Simulation summary

| Crystal | Symmetry | Case | observed | Method | Remark | Result |
|---|---|---|---|---|---|---|
| W₂CuCdO₈ | P2 | - | - | SevenNet-0 (machine-learned potential) | without LO-TO splitting | highest-frequency Γ mode without LO–TO splitting 850 1/cm |
| wurtzite indium(III) phosphide | P6₃mc | - | InP (F-43m): volume 25.03 Å³/atom (diffraction) | PET-OMAD-S (machine-learned potential) | - | V/N 25.4 Å³/atom |
| Zn₃GeSSe₂Te | Pm | - | - | DFT-PBE | - | formation energy -0.47 eV/atom |
| AlGa₂In₃N₆ | P3m1 | - | - | DFT-r2SCAN | - | C13 98.55 GPa; C33 326.8 GPa; C44 60.33 GPa; VRH Poisson's ratio 0.301; empirical Vickers hardness estimate 11.28 GPa; speed of sound (longitudinal, polycrystalline) 6.511 km s⁻¹ |
| Fe₂LaSrO₆ | P4/mmm | uniaxially strained by +1% along [001] | - | DFT-PBEsol | - | theoretical band-gap energy 0.00 eV |
| Nb₄C₃Si | P6₃/mmc | -3% [0001] uniaxial strain, lateral dimensions fixed | - | DFT-r2SCAN | - | mean nearest-neighbour (NN) spacing 2.252 Å; d_min(C–first shell) 2.182 Å; maximum first-shell bond length around carbon 2.248 Å |
| ordered In₀.₅Ga₀.₅N | P3m1 | uniaxially strained by +2.4% along [0001] | - | PET-OMAD-S+D3(BJ) (machine-learned potential) | - | frequency of the lowest Γ-point optical mode (negative values denote imaginary frequencies) 100.5 1/cm |
| 10H-zinc(II) sulfide | - | uniaxially strained by -1.5% along [112̄0] | unstrained ZnS (zincblende, F-43m): band gap 3.68 eV (300 K) | DFT-PBEsol | - | theoretical direct band gap 2.056 eV |
| rock-salt lead(II) selenide | - | +1% isotropic strain within the (001) plane | unstrained PbSe (cubic, Fm-3m): band gap 0.27 eV (300 K) | GW (G₀W₀@LDA) | - | theoretical band-gap energy 0.51 eV |
| rhombohedral elemental antimony | - | +1% isotropic strain within the (0001) plane | - | DFT-PBE | doubtful | density of states N(E) averaged over approximately E_F ± 0.2 eV 0.057 states/eV per atom |
| A-type lanthanum(III) oxide | - | uniaxially strained by +1.5% along [11̄00] | unstrained La2O3 (P-3m1): band gap 5.5 eV (optical edge) | DFT-PBEsol | - | theoretical band-gap energy 3.71 eV |
| Ga2PAs | Pmn21 | - | - | DFT-PBEsol | - | electron effective mass m* 0.07 mₑ |
| tungstic oxide (WO₃) | P4̄2₁m | +1.5% isotropic strain within the (001) plane | unstrained WO3 (P21/c): density 7.16 g/cm³ (specific gravity) | DFT-PBE | - | a 7.749 Å; lattice parameter c 3.839 Å; density ρ 6.680 g/cm^3; mean nearest-neighbour (NN) spacing 1.800 Å; d_min(W–first shell) 1.796 Å; maximum first-shell bond length around tungsten 2.103 Å |
| CdHg3Br8 | P-42m | - | - | PET-OMAD-S+D3(BJ) (machine-learned potential) | - | V/N 30.3 Å³/atom |
| W₃NbS₈ | Cm | uniaxially strained by -2% along [010] | - | r²SCAN+D3(BJ) | - | a 11.20 Å; lattice parameter b 6.312 Å; lattice parameter c 6.328 Å; density ρ 6.985 g/cm^3; mean nearest-neighbour (NN) spacing 2.400 Å; d_min(W–first shell) 2.395 Å |
| aktashite (Hg₃Cu₆As₄S₁₂) | - | uniaxially strained by +1.5% along [0001] | - | MACE-MPA-0+D3(BJ) (machine-learned potential) | without LO-TO splitting | highest-frequency Γ mode without LO–TO splitting 355 1/cm |